DFT results

CoRh6Mn (P-6m2); GGA-PBE; heat of formation: -0.03 eV per atom
TaSn4S9Se (P3m1); SevenNet-0 (machine-learned potential) (remark: doubtful: it includes the strain energy of another functional's geometry); heat of formation: -0.45 eV per atom
GeSiS4 (P-4m2); SevenNet-l3i5+D3(BJ) (machine-learned potential) (remark: without LO-TO splitting); highest optical phonon frequency at Γ: 584 1/cm
InNaClBr (P4mm); HSE06@PBE; calculated E_gap: 2.81 eV
Mn2BiScO6 (R3), uniaxial strain ε = +2.4% along [0001]; MACE-MPA-0 (machine-learned potential); V/N: 12.4 Å3/atom
PtIrCoRuSi8 (Pmm2), under biaxial strain of -1.2% in the (001) plane; GGA-PBE; V/N: 14.9 Å3/atom
GeSb2S4 (R3m); r²SCAN+rVV10 (remark: doubtful: the reference from which the result counts may be unsound); heat of formation: -0.26 eV per atom
HfAl2CaO6 (Imm2), uniaxial strain ε = -1.2% along [100]; HSE06@PBE; calculated minimum vertical band gap: 6.149 eV
Al8Cu2Ni5Ir (Cmmm); PET-OMat-S (machine-learned potential); heat of formation: -0.58 eV per atom
VTaO5 (I4mm); GGA-PBE (remark: doubtful: the gap is so narrow that the bands may be crossed or inverted); calculated E_gap: 0.13 eV
SrCa3F8 (Pm-3m), +3% uniaxial strain along [111]; GW (G₀W₀@PBE); calculated E_gap: 10.41 eV
LiAgGa2 (Fm-3m), on the lattice of LiPdGa2; GGA-PBEsol; mean density of states in a window of roughly ±0.2 eV centred on EF: 0.257 states/eV per atom; mean Fermi speed: 11.36 10⁵ m/s
GeSi3C (Cm), under biaxial strain of +2% in the (001) plane; GGA-PBE; mean density of states in a window of roughly ±0.2 eV centred on EF: 0.040 states/eV per atom
SnSSe, 2D slab, in-plane strain: -2%, biaxial; HSE06@PBE (remark: doubtful); CBM depth below vacuum: 5.00 eV
Sr2N (R-3m); r²SCAN+D3(BJ); heat of formation: -0.75 eV per atom
HfSi3C2Ge2 (P3m1); GGA-PBE; heat of formation: 0.10 eV per atom
NbFeBa2O6 (P4/mmm), under biaxial strain of +0.75% in the (001) plane; GGA-PBEsol; mean density of states in a window of roughly ±0.2 eV centred on EF: 0.262 states/eV per atom; spin polarization near the Fermi level: -41.77 %; maximum site-projected spin moment: 3.396 μB; strain energy per atom: 1.120 meV/atom; average in-plane stress (σxx + σyy)/2 (tensile > 0): 2.001 GPa
Rb3Au3Sb2 (R-3m), -0.75% uniaxial strain along [0001]; HSE06@PBE; calculated E_gap: 1.65 eV
PtMoTe4 (P-6m2); GGA-PBEsol; mean density of states in a window of roughly ±0.2 eV centred on EF: 0.442 states/eV per atom
willemite-II Si3N4, uniaxial strain ε = -2% along [111]; LDA; calculated E_gap: 3.79 eV; vs measured: unstrained Si3N4 (amorphous): band gap 5.0 eV (approximate value)
layered perovskite TiSr2O4, under biaxial strain of +1.5% in the (100) plane; rigid-ion Morse (force field) (remark: without LO-TO splitting); highest optical phonon frequency at Γ: 706 1/cm; vs measured: unstrained TiSr2O4 (I4/mmm): highest zone-centre phonon 578 cm⁻¹ (powder, Raman)
Hf2GeSiS2 (P-4m2); GGA-PBEsol; bulk modulus K: 142 GPa
LiSbS2 (Pmmm); revTPSS; mean density of states in a window of roughly ±0.2 eV centred on EF: 0.344 states/eV per atom; mean Fermi speed: 5.360 10⁵ m/s
Zn2Na2O3 (P2_1/c), under biaxial strain of -2.4% in the (100) plane; r²SCAN; electron band mass: 0.28 m₀
InCu (Pm-3m); GGA-PBEsol (remark: doubtful); mean Fermi speed: 11.24 10⁵ m/s
Cd3Pb2S4Se (Imm2), under biaxial strain of +1.5% in the (001) plane; rev-vdW-DF2; calculated minimum vertical band gap: 1.050 eV
InGa5N6 (P2/m); PET-MAD-S 1.6 (machine-learned potential); heat of formation: -0.12 eV per atom
GeS2 (P3_221); LDA; directionally averaged hole effective mass (harmonic mean): 0.830 m₀
ZrSe2 (I4_1/amd); GGA-PBEsol; V/N: 25.5 Å3/atom
TaZrN2 (P-3m1); GGA-PBEsol; bulk modulus K: 290 GPa
ZrSnSe4 (I-4), under biaxial strain of +1% in the (001) plane; GLLB-SC; directionally averaged hole effective mass (harmonic mean): 0.946 m₀
ZnCd2NiMg2 (F222), uniaxial strain ε = +2% along [100]; vdW-DF2; mean density of states in a window of roughly ±0.4 eV centred on EF: 0.339 states/eV per atom; strain energy per atom: 1.335 meV/atom; axial stress under uniaxial loading (tensile positive): 1.183 GPa